Simulation summary

Task: estimate the r²SCAN+SOC result for hexagonal YGa2 (P6/mmm).
Answer: average DOS within approximately ±0.2 eV of the Fermi level 0.364 states/eV per atom, Fermi-surface average of vF 6.934 10⁵ m/s, polarization-averaged intraband plasma energy 4.888 eV, ab-plane unscreened plasma frequency 5.147 eV, ħω_p,c 4.324 eV and ρ0λ averaged over transport directions 15.16 10⁻¹⁶ Ω m²

Task: estimate the GGA-PBE result for monoclinic TiCu2Al (P2/m) (same cell size and shape as NiCu2Al).
Answer: average DOS within approximately ±0.2 eV of the Fermi level 0.741 states/eV per atom

Q: What does LDA+U give for LiTiSe2 (P-3m1) (on the lattice of LiTiS2)?
A: The average DOS within approximately ±0.2 eV of the Fermi level is 0.417 states/eV per atom and the Fermi-surface average of vF is 4.701 10⁵ m/s.

Q: What does GGA-PBE give for A15 V3Si?
A: The average DOS within approximately ±0.2 eV of the Fermi level is 1.485 states/eV per atom.

Task: estimate the r²SCAN result for WVC2 (P-6m2).
Answer: average DOS within approximately ±0.2 eV of the Fermi level 0.490 states/eV per atom, Fermi-surface average of vF 4.910 10⁵ m/s, polarization-averaged intraband plasma energy 5.647 eV, ab-plane unscreened plasma frequency 4.332 eV, ħω_p,c 7.624 eV and ρ0λ averaged over transport directions 8.364 10⁻¹⁶ Ω m²

Task: estimate the GGA-PBE result for hcp Li.
Answer: average DOS within approximately ±0.2 eV of the Fermi level 0.490 states/eV per atom and Fermi-surface average of vF 7.669 10⁵ m/s

Q: What does r²SCAN give for hexagonal NbVC2 (P-6m2)?
A: The average DOS within approximately ±0.2 eV of the Fermi level is 0.571 states/eV per atom, the Fermi-surface average of vF is 4.452 10⁵ m/s, the polarization-averaged intraband plasma energy is 5.374 eV, the ab-plane unscreened plasma frequency is 4.623 eV, the ħω_p,c is 6.626 eV and the ρ0λ averaged over transport directions is 8.350 10⁻¹⁶ Ω m².

Task: estimate the GGA-PBEsol result for rhombohedral Ni3Sc2S2 (R-3m).
Answer: average DOS within approximately ±0.2 eV of the Fermi level 0.451 states/eV per atom, G_VRH 50.56 GPa, E_VRH 131.2 GPa, second-order elastic constant C11 175.3 GPa, second-order elastic constant C12 75.42 GPa and second-order elastic constant C13 75.71 GPa

Task: estimate the GGA-PBEsol result for cubic TiC (Fm-3m) (same cell size and shape as ZrC).
Answer: average DOS within approximately ±0.2 eV of the Fermi level 0.183 states/eV per atom and Fermi-surface average of vF 5.209 10⁵ m/s

Task: estimate the vdW-DF-cx result for trigonal WTaN2 (P3m1) (same cell size and shape as WMoN2).
Answer: average DOS within approximately ±0.2 eV of the Fermi level 0.752 states/eV per atom and Fermi-surface average of vF 2.687 10⁵ m/s

Task: estimate the r²SCAN result for orthorhombic VMoN2 (Pmm2).
Answer: average DOS within approximately ±0.2 eV of the Fermi level 0.475 states/eV per atom and Fermi-surface average of vF 3.909 10⁵ m/s

Task: estimate the LDA (VWN) result for Ni2B (I4/mcm).
Answer: average DOS within approximately ±0.2 eV of the Fermi level 0.599 states/eV per atom

Task: estimate the GGA-PBEsol result for B2 RuAl (Pm-3m) (ε_biax = -2% in the (001) plane).
Answer: average DOS within approximately ±0.2 eV of the Fermi level 0.742 states/eV per atom, Fermi-surface average of vF 5.813 10⁵ m/s, polarization-averaged intraband plasma energy 8.019 eV, ab-plane unscreened plasma frequency 8.006 eV, ħω_p,c 8.045 eV and ρ0λ averaged over transport directions 5.454 10⁻¹⁶ Ω m²

Q: What does r²SCAN+SOC give for IrCuIn2 (P4/mmm)?
A: The average DOS within approximately ±0.2 eV of the Fermi level is 0.507 states/eV per atom and the Fermi-surface average of vF is 4.347 10⁵ m/s.

Q: What does GGA-PBEsol give for tetragonal Ti2HfC2N (I4mm)?
A: The average DOS within approximately ±0.2 eV of the Fermi level is 0.261 states/eV per atom, the G_VRH is 199.6 GPa, the E_VRH is 478.3 GPa, the second-order elastic constant C11 is 510.9 GPa, the second-order elastic constant C12 is 152.7 GPa and the second-order elastic constant C13 is 114.6 GPa.

Task: estimate the GGA-PBEsol result for α-Ta2C (P-3m1) (-3.6% biaxial strain in the (0001) plane).
Answer: average DOS within approximately ±0.2 eV of the Fermi level 0.216 states/eV per atom, polarization-averaged intraband plasma energy 3.674 eV, ab-plane unscreened plasma frequency 3.694 eV, ħω_p,c 3.634 eV, ρ0λ averaged over transport directions 22.75 10⁻¹⁶ Ω m² and product of resistivity and electron mean free path in the ab plane 22.30 10⁻¹⁶ Ω m²

Q: What does GGA-PBEsol give for cubic Be5Co (F-43m)?
A: The average DOS within approximately ±0.2 eV of the Fermi level is 0.458 states/eV per atom, the G_VRH is 140.8 GPa, the E_VRH is 324.0 GPa, the second-order elastic constant C11 is 329.6 GPa, the second-order elastic constant C12 is 67.22 GPa and the second-order elastic constant C44 is 147.5 GPa.

Task: estimate the GGA-PBEsol result for PdAgSnSb (P3m1).
Answer: average DOS within approximately ±0.2 eV of the Fermi level 0.393 states/eV per atom, Fermi-surface average of vF 8.541 10⁵ m/s, G_VRH 26.19 GPa, E_VRH 71.57 GPa, second-order elastic constant C11 118.9 GPa and second-order elastic constant C12 86.49 GPa

Measurements on MgCNi3 (Pm-3m) find a plasma energy of 2.11 eV (polycrystal, 300 K, Drude-Lorentz fit to infrared conductivity).
Q: What does GGA-PBEsol give for cubic MgCNi3 (Pm-3m)?
A: The average DOS within approximately ±0.2 eV of the Fermi level is 0.868 states/eV per atom, the polarization-averaged intraband plasma energy is 3.386 eV and the ρ0λ averaged over transport directions is 10.95 10⁻¹⁶ Ω m².

Experiment gives unstrained TaC (Fm-3m) a plasma energy of 7.9 eV (fit to optical phase data).
Q: What does GGA-PBEsol give for rock-salt TaC (Fm-3m) (+1.2% [001] uniaxial strain)?
A: The average DOS within approximately ±0.2 eV of the Fermi level is 0.314 states/eV per atom, the Fermi-surface average of vF is 9.561 10⁵ m/s, the polarization-averaged intraband plasma energy is 8.239 eV, the ab-plane unscreened plasma frequency is 8.262 eV, the ħω_p,c is 8.192 eV and the ρ0λ averaged over transport directions is 7.017 10⁻¹⁶ Ω m².

Task: estimate the WC result for tetragonal ZrNi2Si2 (I4/mmm).
Answer: average DOS within approximately ±0.2 eV of the Fermi level 0.586 states/eV per atom

As measured, Y (P63/mmc) has a shear modulus of 25.5 GPa (α), a Young's modulus of 64.8 GPa (hcp), a C11 of 77.9 GPa (295 K, measured values compiled by Hearmon) and a C12 of 29.1 GPa (hexagonal, single crystal, 200 K).
Task: estimate the GGA-PBEsol result for hcp Y (P63/mmc).
Answer: average DOS within approximately ±0.2 eV of the Fermi level 1.943 states/eV per atom, Fermi-surface average of vF 2.592 10⁵ m/s, G_VRH 26.69 GPa, E_VRH 66.15 GPa, second-order elastic constant C11 76.84 GPa and second-order elastic constant C12 23.54 GPa

Task: estimate the GGA-PBEsol result for tetragonal YPd2Si2 (I4/mmm).
Answer: average DOS within approximately ±0.2 eV of the Fermi level 0.498 states/eV per atom, polarization-averaged intraband plasma energy 5.421 eV, ab-plane unscreened plasma frequency 4.604 eV, ħω_p,c 6.765 eV, ρ0λ averaged over transport directions 11.03 10⁻¹⁶ Ω m² and product of resistivity and electron mean free path in the ab plane 14.48 10⁻¹⁶ Ω m²

Q: What does WC give for SbBN2 (P-4m2)?
A: The average DOS within approximately ±0.2 eV of the Fermi level is 0.550 states/eV per atom and the Fermi-surface average of vF is 4.190 10⁵ m/s.